ordered ZnS<sub>0.5</sub>Te<sub>0.5</sub> [R3m], ε<sub>biax</sub> = +2% in the (10-10) plane
functional: LDA
remark: doubtful: the gap is so narrow that the bands may be crossed or inverted
calculated bandgap: 0.02 eV
expt.: unstrained ZnS0.5Te0.5 (alloy): band gap = 2.36 eV

Na<sub>3</sub>Cl<sub>2</sub>Br [P-3m1]
functional: HSE06
calculated bandgap: 5.50 eV

AgCaCoH6 [F-43m]
functional: LDA
calculated bandgap: 1.70 eV

Ni<sub>4</sub>PdSc [F-43m], +3% [110] uniaxial strain, lateral dimensions fixed
functional: HSE06
calculated bandgap: 0.00 eV

wolframite-type nickel molybdate
functional: SCAN+rVV10
remark: not the ground state
calculated bandgap: 1.62 eV
expt.: band gap = 1.7 eV (polycrystal, 295 K, optical reflectance edge)

NiAgCu3 [Imm2], +1.5% biaxial strain in the (001) plane
functional: HSE06
calculated bandgap: 0.00 eV

MgInAlSe2S2 [C2]
functional: PBEsol
calculated bandgap: 2.08 eV

wurtzite zinc telluride [P6<sub>3</sub>mc], ε<sub>biax</sub> = +2.4% in the (0001) plane
functional: r2SCAN0
calculated bandgap: 2.98 eV
expt.: ZnTe (P63mc): band gap = 2.3 eV (nanostructure, micro-photoluminescence of single nanowires at room temperature)

Zn<sub>5</sub>Ga [P-3m1], same cell size and shape as GaAl<sub>5</sub>
functional: HSE12
calculated bandgap: 0.00 eV

ZnCuAuTa [F-43m], same cell size and shape as HfAuCuZn
functional: HSE06
calculated bandgap: 0.00 eV

MoLuO<sub>4</sub>Cl [P-1]
functional: HSE06
calculated bandgap: 4.26 eV

GaMo<sub>2</sub>C MAX phase [P6<sub>3</sub>/mmc], uniaxial [1-100] strain of -1%
functional: LDA
calculated bandgap: 0.00 eV
expt.: unstrained GaMo2C (P63/mmc): band gap = 0 eV (a metal, no gap)

strontium bromide [Fm-3m], same cell size and shape as BaBr<sub>2</sub>
functional: r2SCAN
calculated bandgap: 4.48 eV

FrGaTe2 [P63/mmc]
functional: r2SCAN+SOC
remark: doubtful: the gap is so narrow that the bands may be crossed or inverted
calculated bandgap: 0.12 eV

Hg<sub>4</sub>BeSSe<sub>4</sub> [R3m]
functional: r2SCAN
calculated bandgap: 0.00 eV

ordered AlAs<sub>0.5</sub>Sb<sub>0.5</sub> [P3m1], at 1 GPa
functional: TASK
calculated bandgap: 1.66 eV